Compound	Space group	System	lab value	Functional	Remark	Result
zinc-blende HgSe	F-43m	(110) surface, 8.9 Å film	-	TPSS	-	CBM depth below vacuum 4.71 eV
In₂AlSb₂As	P3m1	(112̄0) slab, 8.9 Å film	-	r2SCAN+rVV10	-	calculated minimum direct band gap 1.211 eV
GeSi5	Cm	As substituting for Si (site 1 of 10), 1 in 30	-	PET-MAD-S 1.6 (machine-learned potential)	-	ΔE_sub -0.04 eV
Ge₂SbAsTe₅	P3m1	Si_Ge defect (site 2 of 2), 1 in 8	-	HSE06	doubtful: the step to a band edge, which was taken from another method's bands, may not hold here	calculated largest eigenvalue gap in the neighborhood of the Fermi level 0.323 eV; calculated occupied-unoccupied gap 0.323 eV
CuAg₄Al	Pm	-	-	PBE	-	D(E) averaged from about 0.4 eV below to about 0.4 eV above EF 0.303 states/eV per atom; formation energy referenced to the P2/m phases of Cu₅Al and Ag₅Al 51.35 meV/atom
cubic perovskite lanthanum orthoferrite	-	-	LaFeO3 (Pnma): volume = 12.10 Å³/atom (50 K, diffraction)	PBE	-	cell volume per atom 11.6 Å³/atom
calcium nitride hydride	P3̄m1	O_N defect, 1 in 9	-	PBE	doubtful	net spin magnetisation per cell 0.334 Bohr magnetons; maximum local spin moment 0.003 Bohr magnetons
alpha-magnesium hydride	-	(001) slab, 9.0 Å film	-	HSE06@PBE	-	CBM depth below vacuum 1.73 eV
Hf₂Ta₃C₅	Immm	V_Hf⁰ defect, 30-atom cell	-	r2SCAN+SOC	-	D(E) averaged from about 0.4 eV below to about 0.4 eV above EF 0.234 states/eV per atom
In5PAs2Sb2	R3m	-	-	PET-MAD-S 1.6 (machine-learned potential)	without LO-TO splitting	ω_max(Γ) 313 1/cm
WS2	-	neutral W vacancy in a sheet, 36-atom cell	-	HSE06@PBE	-	calculated occupied-unoccupied gap 0.976 eV
In3AlP2As2	Pmm2	-	-	PBEsol	-	calculated largest eigenvalue gap in the neighborhood of the Fermi level 0.529 eV; calculated occupied-unoccupied gap 0.529 eV